zinc-blende CdTe, at 1.5 GPa
functional: LAK
directional harmonic mean hole mass ⟨1/m_h*⟩⁻¹: 0.222 mₑ
experimental value: CdTe (F-43m) at ambient pressure: hole mass 0.72 mₑ (of the heavy hole)

cubic Rh (Fm-3m, no. 225)
functional: PBEsol
lattice parameter a: 3.780 angstrom
crystallographic density D_x: 12.66 g/cm^3
⟨d_NN⟩: 2.673 angstrom
average distance between Rh and its 12 nearest neighbours: 2.673 angstrom
experimental value: a = 3.79 Å (fcc, 298 K), density 12.3 g/cm³ (293 K)

tetragonal RhPtTi2 (P4/mmm, no. 123)
functional: PET-OMat-S (machine-learned potential)
V/N: 15 A^3/atom

hexagonal Ti2Ga (P63/mmc, no. 194)
functional: PBEsol
electronic DOS in a window of about ±0.2 eV centered on the Fermi energy: 1.154 states/eV per atom
direction-averaged Drude plasma frequency: 3.640 eV
in-plane Drude plasma frequency: 2.843 eV
bare c-axis plasma frequency ω_p,c: 4.857 eV
direction-averaged ρλ: 10.07 10⁻¹⁶ Ω m²
bulk resistivity × MFP, basal plane: 15.15 10⁻¹⁶ Ω m²